Simulation summary

compound, space group, functional, result, lab value
Ta2O4ICl, "Amm2, No. 38", DFT-r2SCAN, mean atomic volume 18.0 Å³/atom, -
RbLa2PaO6, "P-3m1, No. 164", DFT-r2SCAN, mean atomic volume 16.6 Å³/atom, -
Sr2MgSi2, "P4/mbm, No. 127", DFT-r2SCAN, density 3.14 g/cm^3; cohesive energy per atom 3.30 eV per atom; density of states at the Fermi energy 0.525 per eV per atom, -
hexagonal ZrP, P63/mmc, "r²SCAN, from the optical spectrum", Drude plasma frequency 3.25 eV, -
LiPSe2, "Pc, No. 7", DFT-r2SCAN, average electron effective mass 0.52 mₑ, -
NaIn2S3, "P-3m1, No. 164", r²SCAN+rVV10, computed band gap Eg 0.00 eV, -
Li2AlCl5, "P-1, No. 2", r²SCAN+rVV10, static dielectric constant 6.5, -
Ag3AuS2, "I4_132, No. 214", DFT-r2SCAN, optical dielectric constant calculated with r2SCAN 10.50, -
K2LiCoF6, "P-3m1, No. 164", r²SCAN+U, mean atomic volume 13.3 Å³/atom, -
CsSn2Br5, Ima2, r²SCAN+rVV10, mean atomic volume 34.0 Å³/atom, CsSn2Br5 (I4/mcm): volume = 34.36 Å³/atom (diffraction)
CuInTe2, I-42d, DFT-r2SCAN, density 5.95 g/cm^3; energy above the convex hull of competing phases -34 meV atom⁻¹; cohesive energy per atom 3.07 eV per atom, "density = 6.02 g/cm³ (298 K), cohesive energy = 2.78 eV per atom (heat of atomization)"
BaAlGe, "P6_3/mmc, No. 194", rev-vdW-DF2, formation enthalpy -0.54 eV per atom, -
BaGaSnH, P3m1, r²SCAN with independent particles and r²SCAN's gap, high-frequency dielectric constant ε∞ in the independent-particle approximation 15.69; polarization anisotropy of the absorption onset 0.72 eV, -
BaCaSn, Pnma, DFT-r2SCAN, static dielectric constant 26.0, -
Mo5GaGe2, I4/mcm, DFT-r2SCAN, magnetization M 0.00 μ_B/atom, -
PtI2 (platinum diiodide), "Pnnm, No. 58", r²SCAN+D4, computed band gap Eg 1.18 eV, -